DFT results

Calculations on Cd3B2Ge3C2 (P-6m2) with PBE yield a formation energy per atom of 0.9 eV/atom.

Calculations on ordered W0.5Mo0.5Te2 (P21/m) with r²SCAN+D3(BJ) yield an a-axis lattice constant of 6.296 Å, a cell length b of 3.498 Å, a unit cell dimension c of 14.13 Å, a theoretical density of 8.442 g/cc, a mean distance to the closest neighbouring atom of 2.738 Å and a conventional unit-cell parameter β of 92.71 deg.

With PBE, we obtain for PtNi3GeSi3 (Pm) (-3% strain applied along the [001] axis) an atomic volume of 13 Å³ per atom.

Calculations on ordered MnP0.5As0.5 (Pmn21) (+1.5% (001) biaxial strain) with PBEsol yield a magnetic moment per atom of 0.8 μ_B/atom.

With PET-OMAD-S (machine-learned potential), we obtain for TaRu (P4/mmm) (+1% biaxial strain in the (110) plane) an atomic volume of 16 Å³ per atom. Experiment gives unstrained TaRu (P4/mmm) a volume of 15.79 Å³/atom (diffraction).

With MACE-MPA-0 (machine-learned potential), we obtain for SrGe2Si2 (P-3m1) (remark: without LO-TO splitting) a highest phonon wavenumber at q = 0 (without LO–TO splitting) of 279 cm-1.

With revPBE, we obtain for ZrAl5C6 (C2/m) (+4.5% [010]/[001] shear strain) an electronic density of states near the Fermi level (within about 0.4 eV) of 0.518 states/eV per atom.

With PBEsol, we obtain for ordered In0.75Ga0.25N (Pm) (+0.8% strain applied along the [010] axis) (remark: doubtful: the gap is so narrow that the bands may be crossed or inverted) a calculated energy gap of 0.0 eV.

With PBEsol, we obtain for BaZnF4 (Cmc21) (remark: doubtful) a harmonic average of the effective mass of holes over crystal directions of 2.299 mₑ.

Calculations on zinc-blende Si0.5Ge0.5 (+1.2% (110) biaxial strain) with Tersoff (force field) (remark: without LO-TO splitting) yield a highest phonon wavenumber at q = 0 (without LO–TO splitting) of 442 cm-1. As measured, Si0.5Ge0.5 (diamond-type random alloy, Fd-3m) has a highest zone-centre phonon of 490 cm⁻¹ (film, 300 K, Raman scattering).

With GFN1-xTB (tight binding), we obtain for Al5InAs3P3 (P1) (+2.4% uniaxial strain along [100]) an atomic volume of 22 Å³ per atom.

With PBE, we obtain for thortveitite (Sc2Si2O7) (-2% (001) biaxial strain) an atomic volume of 12 Å³ per atom. Experiment gives unstrained Sc2Si2O7 (C2/m) a volume of 11.47 Å³/atom (diffraction).

Calculations on WMoCuAl5 (P4/mmm) with SevenNet-0 (machine-learned potential) (remark: without LO-TO splitting) yield a highest phonon wavenumber at q = 0 (without LO–TO splitting) of 260 cm-1.

Calculations on ScB5P6 (Amm2) (at the lattice parameters of AlB5P6) with PBE+D3(BJ) yield an electronic density of states near the Fermi level (within about 0.4 eV) of 0.173 states/eV per atom.

With SevenNet-l3i5 (machine-learned potential), we obtain for Ba2InNbO6 (P4/mmm) (+1% biaxial strain in the (001) plane) (remark: without LO-TO splitting) a highest phonon wavenumber at q = 0 (without LO–TO splitting) of 726 cm-1.

With PBEsol, we obtain for B8 AlP (-0.5% (0001) biaxial strain) a minimum optical phonon frequency ω_min at the Γ point (imaginary modes negative) of 193.0 cm-1.

With PET-OMat-S (machine-learned potential), we obtain for CoRu (Cmcm) a formation energy per atom of 0.1 eV/atom.

Calculations on a 2D slab of CdCl2 (uniaxially strained in-plane by +1%, normal to a shortest lattice vector) with HSE06 yield a CBM depth below vacuum of 3.6 eV.

Calculations on Nb3WO8 (Immm) (at p = 10 GPa) with PBEsol yield an a-axis lattice constant of 5.582 Å, a cell length b of 6.896 Å, a unit cell dimension c of 6.915 Å, a theoretical density of 7.368 g/cc, a mean distance to the closest neighbouring atom of 1.971 Å and a shortest Nb nearest-neighbour distance of 1.969 Å.

With r²SCAN+D4, we obtain for spinel Mg2SiO4 (+5.4% [001]/[110] shear strain) (remark: without LO-TO splitting) a highest phonon wavenumber at q = 0 (without LO–TO splitting) of 851 cm-1. In experiments on unstrained Mg2SiO4 (Fd-3m), the highest zone-centre phonon is 834 cm⁻¹ (Raman).

Calculations on a sheet of HfMoS4 with r2SCAN (remark: doubtful) yield a WF of 5.9 eV.

Calculations on Pt2NiCu3 (P-3m1) (+1% (0001) biaxial strain) with PBE yield an atomic volume of 13 Å³ per atom.

With PBE, we obtain for CsRbClI (R3m) (remark: without LO-TO splitting) a highest phonon wavenumber at q = 0 (without LO–TO splitting) of 101 cm-1.

With PBE, we obtain for SnGeSi4N8 (Pm) (+2.4% equibiaxial strain in (001), other strain components zero) an average electron effective mass of 0.37 mₑ.

With PET-MAD-S 1.6 (machine-learned potential), we obtain for MgBi2O5 (Cmcm) (at p = 3 GPa) an atomic volume of 15 Å³ per atom.

Calculations on PbCaTi2O6 (R3m) (-2% (0001) biaxial strain) with PET-MAD-S 1.6 (machine-learned potential) yield an atomic volume of 12 Å³ per atom.

Calculations on Mg3Zn2Cd3Se8 (Pm) with PET-OMat-S (machine-learned potential) yield a minimum optical phonon frequency ω_min at the Γ point (imaginary modes negative) of 31.93 cm-1.

With PET-OMat-S (machine-learned potential), we obtain for ordered GeSe0.4Te0.6 (R-3m) an atomic volume of 25 Å³ per atom.

With revPBE, we obtain for ZnHgSSe (Pmm2) (-3% (001) biaxial strain) a strain energy of 8.721 meV/atom and a mean in-plane stress σ_∥ (positive = tensile) of -1.805 GPa.

Calculations on FeGeO3 (C2/c) (+1.5% (001) biaxial strain) with PBE yield an electronic density of states near the Fermi level (within about 0.4 eV) of 0.164 states/eV per atom, a spin polarization near the Fermi level of -97.11 %, a largest on-site spin moment of 3.344 μB, a strain energy of 1.767 meV/atom and a mean in-plane stress σ_∥ (positive = tensile) of 1.513 GPa.

With PBE+D3(BJ), we obtain for PtSSe (P-3m1) (ordered, space group P-3m1, 12% unlike pairs) a theoretical density of 9.187 g/cc, a mean distance to the closest neighbouring atom of 2.461 Å, an a-axis lattice constant of 3.673 Å and a unit cell dimension c of 18.94 Å.

With PBE, we obtain for a 2D slab of VZrS2Se2 a magnetic moment per atom of 0.2 μ_B/atom.